Simulation summary

compound & space group & system & theory & remark & result & measured \\
\hline
Pd5IrTe4 & C2 & - & r²SCAN & - & V/N 21 Å^3/atom & - \\
Ni₁₂Pt₁₂B & Fmmm, No. 69 & - & r²SCAN & - & formation energy from the elements -0.1 eV atom⁻¹ & - \\
W₅Mo₄Re₃Si₂₄ & C2/m, No. 12 & Hᵢ & r²SCAN & - & E_b of one added H atom -1.89 eV; change in cell volume induced by one extra hydrogen atom 3.6 Å³; change in total magnetic moment of the cell on adding one H atom 0.00 Bohr magnetons & - \\
InAlO₃ & P6₃/mmc, No. 194 & - & r2SCANh & - & calculated minimum direct band gap 4.29 eV; calculated electronic band gap E_g with SOC included 3.97 eV; crystallographic density D_x 5.85 g/cm³; energy above the convex hull of competing phases 33 meV per atom & - \\
TiV₂O₄ & Cmmm, No. 65 & - & r²SCAN & - & crystallographic density D_x 4.76 g/cm³; energy above the convex hull of competing phases 55 meV per atom; atomisation energy per atom 6.35 eV atom⁻¹ & - \\
Cs7AsTe2 & P21/m & - & r2SCAN+rVV10 & - & crystallographic density D_x 4.10 g/cm³; energy above the convex hull of competing phases 12 meV per atom; atomisation energy per atom 2.28 eV atom⁻¹ & - \\
CsNa₃LiCa₂Lu₉O₁₈ & Cm, No. 8 & - & r²SCAN & - & crystallographic density D_x 6.88 g/cm³; energy above the convex hull of competing phases 42 meV per atom; atomisation energy per atom 6.20 eV atom⁻¹ & - \\
CuAlHf2N4 & P3m1 & - & r²SCAN & - & formation energy from the elements -1.5 eV atom⁻¹ & - \\
Ag2CdSiTeS3 & Cm & - & r²SCAN & - & total magnetic moment per atom 0.0 Bohr magnetons per atom & - \\
HfPSe & P4/nmm & - & r²SCAN & - & shear modulus G 27 GPa; E-modulus 65 GPa & - \\
Cs10Mg7Zn3As10 & C222 & - & r²SCAN & - & formation energy from the elements -0.7 eV atom⁻¹ & - \\
SrRu₂As₂ & I4/mmm, No. 139 & - & r²SCAN & - & energy above the convex hull of competing phases -117 meV per atom; DOS at E_F 0.33 per eV per atom & - \\
Y₃Pd₂ & R3̄, No. 148 & - & r²SCAN & - & crystallographic density D_x 6.49 g/cm³; energy above the convex hull of competing phases 13 meV per atom; atomisation energy per atom 4.84 eV atom⁻¹; DOS at E_F 1.03 per eV per atom & - \\
UZrC₂ & I4₁/amd, No. 141 & - & r²SCAN & - & largest atom-resolved magnetic moment 0.68 Bohr magnetons; magnetization 0.00 T; magnitude of the spin polarisation of the Fermi-level density of states 0.00 %; E(lowest non-FM order) − E(FM) -7 meV per magnetic atom & - \\
ZrSiSe & P4/nmm & - & r2SCAN+rVV10 & - & V/N 18 Å^3/atom & volume = 18.30 Å³/atom (diffraction) \\
Sr12Ge3SiO8 & P42/nmc & (100) surface & r²SCAN & - & γ_surf 1.0 J/m2 & - \\
L21 Ni₂ZnGe & - & - & r²SCAN & - & shear modulus G 42.4 GPa; E-modulus 118 GPa & - \\
TlSb₃₁O₄₈ & P1, No. 1 & - & r2SCANh & - & V/N 17 Å^3/atom & - \\
La₈Ni₃CoO₁₆ & Pmma, No. 51 & - & r2SCAN+U & - & incompressibility 135 GPa & - \\
AcAl3 & P63/mmc & (0001) surface & r²SCAN & - & γ_surf 1.2 J/m2 & - \\
ordered CdSn₀.₅Si₀.₅P₂ & I4̄, No. 82 & - & r²SCAN & - & minimum anti-site pair energy 0.25 eV & - \\
CuSi & Cmcm, No. 63 & - & r²SCAN & - & formation energy from the elements 0.2 eV atom⁻¹ & - \\
Sr2InMoO5N & Cmc21 & (130) surface & r²SCAN & - & γ_surf 0.6 J/m2 & - \\
Zr₉N₁₀(0001) surface & R3̄m, No. 166 & - & the study of a molecule's splitting in DFT (r2SCAN, on a path from the gas that only a learned potential relaxed) & on the second side of (0001) & r2SCAN activation energy for H₂O dissociation from the gas phase 0.00 eV & - \\
CsNaUS3 & Cmcm & - & r2SCAN+rVV10 & - & total magnetic moment per atom 0.0 Bohr magnetons per atom & - \\
CuScGaO₄ & P2/m, No. 10 & - & a learned potential, on slabs that it relaxed and DFT didn't & - & Wulff-averaged surface energy from slabs optimized by a machine learning interatomic potential without DFT relaxation 1.11 J/m2; Wulff area fraction of the main facet family from slabs relaxed with a machine-learning potential but not with DFT 35 %; equilibrium crystal shape (ECS) flatness (slabs relaxed by ML potential, not DFT) 1.16; Wulff shape elongation (MLIP-relaxed slabs, no DFT relaxation) 1; equilibrium morphology sphericity (slabs optimised by ML potential, not by DFT) 0.87 & - \\
niobium ditelluride & Cmcm, No. 63 & - & optB86b-vdW & - & crystallographic density D_x 7.42 g/cm³; energy above the convex hull of competing phases 63 meV per atom; DOS at E_F 0.72 per eV per atom & NbTe2 (C2/m): density = 7.6 g/cm³ \\
B₂AsP & Pmc2₁, No. 26 & - & HSE06 & - & calculated band gap 1.5 eV & - \\
SrCaYRuO₆ & Pc, No. 7 & - & r²SCAN & - & shear modulus G 73 GPa; E-modulus 188 GPa & - \\
NaCuSnTe2 & Pnma & (201) surface & r²SCAN & - & γ_surf 0.2 J/m2 & - \\
V2Re & I4/mmm & (101) surface & LDA & - & γ_surf 3.8 J/m2 & - \\
YAg₄SnSb₂Te₈(001) surface & C2/m, No. 12 & slab: large & BEEF-vdW, on RPBE's structures & - & BEEF-vdW hydrogen adsorption energy E_ads 0.22 eV; BEEF-vdW adsorption energy of CO -0.55 eV; ΔE_H* − ΔE_CO* (BEEF-vdW) 0.77 eV & - \\